{"compound": "niobium nitride (NbN)", "space_group": "I4_1md, tetragonal", "system": "biaxially strained by +1.2% in the (001) plane", "method": "PBEsol on HSE06 bands + SOC", "hole mobility at room temperature averaged over x, y and z [cm²/Vs]": 3626, "mean mobility of holes parallel to the strained plane at room temperature [cm²/Vs]": 4385, "μ_p normal to the strained plane at room temperature [cm²/Vs]": 2106}
{"compound": "α-tin monosulfide", "system": "biaxially strained by -1.5% in the (001) plane", "method": "PBEsol on HSE06 bands + SOC", "remark": "doubtful", "hole mobility at room temperature averaged over x, y and z [cm²/Vs]": 26.84, "μ_p normal to the strained plane at room temperature [cm²/Vs]": 37.14, "experiment": "SnS (Pnma): hole mobility = 90 cm²/(V s) (single crystal, 1e+18 carriers per cm³, 300 K, p-type)"}
{"compound": "wurtzite beryllium selenide", "method": "PBEsol on HSE06 bands + SOC", "hole mobility at room temperature averaged over x, y and z [cm²/Vs]": 315.5, "300 K hole mobility along the crystallographic c axis [cm²/Vs]": 166.5, "mean mobility of holes parallel to the strained plane at room temperature [cm²/Vs]": 278.2}
{"compound": "silicon phosphide (SiP)", "space_group": "R-3m, rhombohedral", "method": "PBEsol on HSE06 bands + SOC", "remark": "doubtful", "hole mobility at room temperature averaged over x, y and z [cm²/Vs]": 360.1, "μ_h in the basal plane at room temperature [cm²/Vs]": 153.6, "300 K hole mobility along the crystallographic c axis [cm²/Vs]": 773.0}
{"compound": "ordered K0.5Na0.5ZnSb", "space_group": "P-3m1, trigonal", "method": "PBEsol on HSE06 bands + SOC", "hole mobility at room temperature averaged over x, y and z [cm²/Vs]": 393.4, "μ_h in the basal plane at room temperature [cm²/Vs]": 572.8, "300 K hole mobility along the crystallographic c axis [cm²/Vs]": 34.64}
{"compound": "SnSi2", "space_group": "I-4m2, tetragonal", "method": "PBEsol on HSE06 bands + SOC", "hole mobility at room temperature averaged over x, y and z [cm²/Vs]": 3855, "μ_h in the basal plane at room temperature [cm²/Vs]": 4055, "mean mobility of holes parallel to the strained plane at room temperature [cm²/Vs]": 4055}
{"compound": "Ga3AlP4", "space_group": "P-4m2", "system": "+1.5% biaxial strain in the (001) plane", "method": "PBEsol on HSE06 bands + SOC", "hole mobility at room temperature averaged over x, y and z [cm²/Vs]": 350.2, "mean mobility of holes parallel to the strained plane at room temperature [cm²/Vs]": 293.9, "μ_p normal to the strained plane at room temperature [cm²/Vs]": 462.9}
{"compound": "NbTe2H", "space_group": "R3m, rhombohedral", "method": "PBEsol on HSE06 bands + SOC", "remark": "doubtful", "hole mobility at room temperature averaged over x, y and z [cm²/Vs]": 50.93, "300 K hole mobility along the crystallographic c axis [cm²/Vs]": 30.39}
{"compound": "ordered Ga0.5Al0.5P", "space_group": "R3m, rhombohedral", "system": "biaxially strained by +0.75% in the (0001) plane", "method": "PBEsol on HSE06 bands + SOC", "remark": "doubtful", "hole mobility at room temperature averaged over x, y and z [cm²/Vs]": 191.3, "μ_p normal to the strained plane at room temperature [cm²/Vs]": 392.4}
{"compound": "MgAgAs-type TiPtGe", "method": "PBEsol on HSE06 bands + SOC", "hole mobility at room temperature averaged over x, y and z [cm²/Vs]": 85.84, "hole mobility parallel to the applied stress at room temperature [cm²/Vs]": 85.84, "mean transverse hole mobility μ_h (⊥ loading axis, T = 300 K) [cm²/Vs]": 85.84}
{"compound": "wurtzite gallium phosphide", "system": "+0.8% axial strain in the [11-20] direction", "method": "PBEsol on HSE06 bands + SOC", "hole mobility at room temperature averaged over x, y and z [cm²/Vs]": 310.9, "hole mobility parallel to the applied stress at room temperature [cm²/Vs]": 196.0, "mean transverse hole mobility μ_h (⊥ loading axis, T = 300 K) [cm²/Vs]": 368.4, "experiment": "unstrained GaP (F-43m): hole mobility = 135 cm²/(V s) (295 K, Hall mobility)"}
{"compound": "chalcopyrite ZnGeP2", "space_group": "I-42d", "system": "+3.6% biaxial strain in the (001) plane", "method": "PBEsol on HSE06 bands + SOC", "hole mobility at room temperature averaged over x, y and z [cm²/Vs]": 1084, "mean mobility of holes parallel to the strained plane at room temperature [cm²/Vs]": 774.4, "μ_p normal to the strained plane at room temperature [cm²/Vs]": 1702, "experiment": "unstrained ZnGeP2 (chalcopyrite, I-42d): hole mobility = 20 cm²/(V s)"}
{"compound": "ordered Zr0.5Ti0.5PtSi", "space_group": "P-4m2, tetragonal", "system": "biaxially strained by -1.5% in the (001) plane", "method": "PBEsol on HSE06 bands + SOC", "hole mobility at room temperature averaged over x, y and z [cm²/Vs]": 138.1, "mean mobility of holes parallel to the strained plane at room temperature [cm²/Vs]": 150.0, "μ_p normal to the strained plane at room temperature [cm²/Vs]": 114.3}
{"compound": "boron monoselenide (BSe)", "space_group": "R-3m, rhombohedral", "system": "biaxially strained by +1% in the (0001) plane", "method": "PBEsol on HSE06 bands + SOC", "remark": "doubtful", "hole mobility at room temperature averaged over x, y and z [cm²/Vs]": 347.4, "μ_p normal to the strained plane at room temperature [cm²/Vs]": 586.5}
{"compound": "ordered Sc0.5In0.25Al0.25N", "space_group": "C2/m, monoclinic", "method": "PBEsol on HSE06 bands + SOC", "remark": "doubtful", "hole mobility at room temperature averaged over x, y and z [cm²/Vs]": 82.21, "mean transverse hole mobility μ_h (⊥ loading axis, T = 300 K) [cm²/Vs]": 47.24}